Simulation summary

formula & symmetry & system & functional & remark & average volume per atom [Å3/atom] & experiment \\
\hline
Ba3SiS4O & R3m & - & DFT (PBEsol) & - & 27 & - \\
RbBrF$_2$ & R$\bar{3}$m & -2.25% isotropic strain within the (0001) plane & r2SCAN+D3(BJ) & - & 26 & - \\
Nb-Cr compound Nb$_5$Cr & Cmmm & -3.6% isotropic strain within the (010) plane & HSE12s & - & 17 & - \\
Hf2SnN MAX phase & P63/mmc & - & HSE06 hybrid DFT & - & 17 & - \\
ordered Na$_{0.5}$Li$_{0.5}$SnF$_3$ & R3 & - & HISS+SOC & doubtful & 16 & - \\
potassium tin selenide K$_2$SnSe$_3$ & P$\bar{1}$ & -1% isotropic strain within the (001) plane & DFT (PBEsol) & - & 32 & - \\
MgO2 & Pa-3 & - & PET-MAD-S 1.6 (machine-learned potential) & - & 9 & - \\
rubidium silver gold telluride Rb$_2$AgAuTe$_2$ & P$\bar{6}$m2 & - & HSE06 hybrid DFT & - & 35 & - \\
A15 Cr$_3$Si & - & - & DFT-LDA & - & 11 & volume = 11.81 Å³/atom (diffraction) \\
beryllium indium aluminum telluride BeInAlTe$_4$ & I$\bar{4}$ & - & r2SCAN meta-GGA & - & 31 & - \\
LiZn2InO4 & I-42m & - & r2SCAN meta-GGA & - & 12 & - \\
strontium lanthanum palladium arsenide SrLaPd$_2$As$_2$ & C2/m & - & HSE06 hybrid DFT & - & 23 & - \\
ordered InAs$_{0.8}$Sb$_{0.2}$ & I$\bar{4}$m2 & - & AM05 & - & 30 & - \\
CuZnAs & P63mc & - & DFT (PBEsol) & - & 17 & - \\
scandium aluminum nitride Sc$_2$AlN$_3$ & I4/mmm & +2% isotropic strain within the (001) plane & MACE-MPA-0 (machine-learned potential) & - & 11 & - \\
Ni-Au-Cu-Sn compound NiAu$_2$CuSn$_2$ & Immm & uniaxial strain ε = +2.25% along [001] & DFT (PBEsol) & - & 17 & - \\